* Sb$_2$SeS$_2$, two-dimensional crystal, +1.5% biaxial strain in its plane: DFT (PBEsol) calculated minimum direct energy gap 0.955 eV
* NaRbCsAs (P6$_3$mc, hexagonal), at 2 GPa: DFT (LDA) (remark: doubtful) hole conductivity effective mass (directional harmonic mean) 2.884 m₀
* SrGeN$_2$O$_8$ (C2/m, monoclinic): DFT (r2SCAN) ΔE$_f$ -0.89 eV/atom
* NiPt$_7$ (Fm$\bar{3}$m, cubic), spins ferromagnetic: BEEF-vdW density of states N(E) averaged over approximately E$_F$ ± 0.4 eV 1.427 states/eV per atom, electron spin polarization in an energy window around E$_F$ -23.43 %, max. atomic spin moment m$_s$ 0.900 μ_B
* B2 GaCo (Pm$\bar{3}$m, cubic), +2.4% uniaxial strain along [001]: DFT (PBEsol) density of states N(E) averaged over approximately E$_F$ ± 0.2 eV 0.592 states/eV per atom, mean magnitude of the group velocity on the Fermi surface 2.928 10⁵ m/s, E$_{strained}$ − E$_{unstrained}$ 0.928 meV/atom, stress along the uniaxial loading direction (positive for tension) 1.147 GPa
* AlAg$_2$MgBa (F222, orthorhombic), F222 order: N12 (remark: doubtful: it includes the strain energy of another functional's geometry) E − E(I$\bar{4}$m2 ordering) -1.459 meV/atom
* Sc$_2$LaO$_4$ (Cmcm, orthorhombic): DFT (r2SCAN) Debye temperature derived from elastic moduli 572.4 K
* Ta2Ga (I4/mmm), on the lattice of Ta2Cd: DFT (r2SCAN) ⟨d$_{NN}$⟩ 2.882 angstrom, average distance from the Ga site to its 14 nearest neighbors 3.110 angstrom
* MnGeO2 (Cmc21), -1% biaxial strain in the (010) plane: r2SCAN+rVV10 mean atomic volume 13.1 A^3/atom
* Cu$_3$Sr$_2$O$_5$ (Cmmm, orthorhombic), +2% biaxial strain in the (010) plane: r2SCAN+SOC mean atomic volume 13.5 A^3/atom
* ordered InP$_{0.2}$As$_{0.8}$ (Imm2, orthorhombic), +1.5% biaxial strain in the (100) plane: GFN1-xTB (tight binding) E$_{strained}$ − E$_{unstrained}$ 3.121 meV/atom, average in-plane stress (σ$_{xx}$ + σ$_{yy}$)/2 (tensile > 0) 1.221 GPa
* SnPbPt$_2$ (Fdd2, orthorhombic): optB88-vdW calculated band gap 0.00 eV
* Cr2Al (P-3m1), spins up-up-down: DFT (PBEsol) max. atomic spin moment m$_s$ 0.000 μ_B, relative energy (ferromagnetic start = 0) 0.000 meV per Cr atom, density of states N(E) averaged over approximately E$_F$ ± 0.4 eV 0.637 states/eV per atom [observed: Cr2Al (β, I4/mmm): ordered moment 0.92 μB (for Cr, low-temperature limit)]
* C$_{20}$H$_{20}$F$_6$O$_4$PS$_{12}$ (P$\bar{1}$, triclinic), at 1 GPa: rVV10 mean atomic volume 11.1 A^3/atom [observed: C20H20F6O4PS12 (P-1) at ambient pressure: volume 12.20 Å³/atom (293 K, diffraction)]
* Ga$_4$HgAs$_4$Se (R3m, rhombohedral), +3.6% uniaxial strain along [1-100], other dimensions held: DFT (PBEsol) E$_{strained}$ − E$_{unstrained}$ 9.992 meV/atom, stress along the uniaxial loading direction (positive for tension) 3.790 GPa
* AlIn$_5$N$_4$P$_2$ (R3, rhombohedral): hybrid DFT (HSE06) calculated band gap 0.00 eV
* AlIn$_2$P$_3$ (Cm, monoclinic): SevenNet-0 (machine-learned potential) mean atomic volume 24.3 A^3/atom
* VSCl (C2/m, monoclinic), -2.4% uniaxial strain along [010], other dimensions held: DFT (LDA) (remark: doubtful: the average over energy may be far from the value at the Fermi level itself, and can even change the other way) density of states N(E) averaged over approximately E$_F$ ± 0.2 eV 0.675 states/eV per atom
* BeCd6Te7 (R3): DFT (r2SCAN) hole conductivity effective mass (directional harmonic mean) 0.238 m₀, G$_{Hill}$ 16.53 GPa, VRH Young's modulus 43.93 GPa, elastic tensor component C$_{11}$ 68.48 GPa, elastic tensor component C$_{12}$ 31.32 GPa
* RhRbCsCl$_4$Br$_2$ (I$\bar{4}$m2, tetragonal): PET-OMat-S (machine-learned potential) lowest zone-centre optic mode frequency (negative when imaginary) 32.68 cm-1
* C$_{16}$H$_4$F$_6$P$_2$O$_2$ (P$\bar{1}$, triclinic): rVV10 (remark: doubtful) hole conductivity effective mass (directional harmonic mean) 2.433 m₀
* Sn$_4$C$_5$ (C2/m, monoclinic): DFT (PBEsol) (remark: without LO-TO splitting) maximum zone-center phonon frequency (no LO-TO splitting) 653 cm-1
* In$_4$Cu$_4$Pb$_3$Mg$_3$ (C2/m, monoclinic), C2/m order with 75% unlike pairs: PET-OMAD-S (machine-learned potential) mean atomic volume 20.7 A^3/atom
* ordered AlAs$_{0.8}$Sb$_{0.2}$ (Imm2, orthorhombic), +3.6% biaxial strain in the (001) plane: hybrid DFT (HSE06) lattice parameter a 4.228 angstrom, b lattice parameter 21.16 angstrom, unit-cell edge length c 5.564 angstrom, mass per unit volume 3.712 g/cm3, ⟨d$_{NN}$⟩ 2.505 angstrom, minimum first-shell coordination distance d$_{min}$ of Al 2.483 angstrom